Simulation summary

optB88-vdW gives AgAlO2 (P63/mmc) (at 8 GPa) a mean atomic volume of 10.9 Å³/atom. As measured, AgAlO2 (P63/mmc) at ambient pressure has a volume of 11.09 Å³/atom (diffraction).
PBEsol predicts that Rb3NbTe4 (I-42m) has a mean atomic volume of 56.2 Å³/atom.
PBEsol gives L12 PdPt₃ a mean atomic volume of 14.9 Å³/atom.
MACE-MPA-0 (machine-learned potential) gives hexagonal AgPb₃ (P6₃/mmc, #194) a mean atomic volume of 28.4 Å³/atom.
rev-vdW-DF2 gives rhombohedral Ag₂TaNbO₆ (R3, #146) (+1% biaxial strain in the (0001) plane) a mean atomic volume of 12.4 Å³/atom.
MACE-MPA-0 (machine-learned potential) predicts that NbZrO4 (P-4m2) has a mean atomic volume of 11.3 Å³/atom.
SevenNet-0 (machine-learned potential) predicts that tetragonal HfSn₃S₈ (P4̄m2, #115) has a mean atomic volume of 23.3 Å³/atom.
r2SCAN predicts that SnGe2Si3N8 (Pm) (+1.2% biaxial strain in the (010) plane) has a mean atomic volume of 12.1 Å³/atom.